Calculated properties

With PBEsol, we obtain for Pd9B (space group P-31m, #162) a V/N of 13.9 Å3/atom.
With r2SCAN, we obtain for SrLaNi2N2 (space group P-4m2, #115) a V/N of 16.6 Å3/atom.
With r2SCAN+rVV10, we obtain for ThPtAlGe2 (space group I4mm, #107) a V/N of 19.4 Å3/atom.
Calculations on B4O5S (space group P1, #1) with r2SCAN+rVV10 yield a V/N of 12.5 Å3/atom.
With r2SCAN, we obtain for Pr2ThCo4I (space group P-6m2) a V/N of 22.9 Å3/atom.
With r2SCAN, we obtain for Ca3Ni7B2 (space group R-3m, #166) a V/N of 13.2 Å3/atom. In experiments on Ca3Ni7B2 (R-3m), the volume is 13.71 Å³/atom (diffraction).
With r2SCAN, we obtain for BaRh2B2H (space group I4/mmm, #139) a V/N of 13.9 Å3/atom.
With r2SCAN, we obtain for Ni7AlSb2 (space group C2/m, #12) a V/N of 12.5 Å3/atom.
Calculations on MgPtBi (space group F-43m, #216) with r2SCAN yield a V/N of 22.5 Å3/atom.
With r2SCAN, we obtain for LaNiAl (space group C2/m, #12) a V/N of 20.9 Å3/atom.
With r2SCAN+rVV10, we obtain for Ga5Ge3Te4 (space group Pmn2_1, #31) a V/N of 27.4 Å3/atom.
With r2SCAN, we obtain for Sc2Al6H (space group Imm2) a V/N of 15.5 Å3/atom.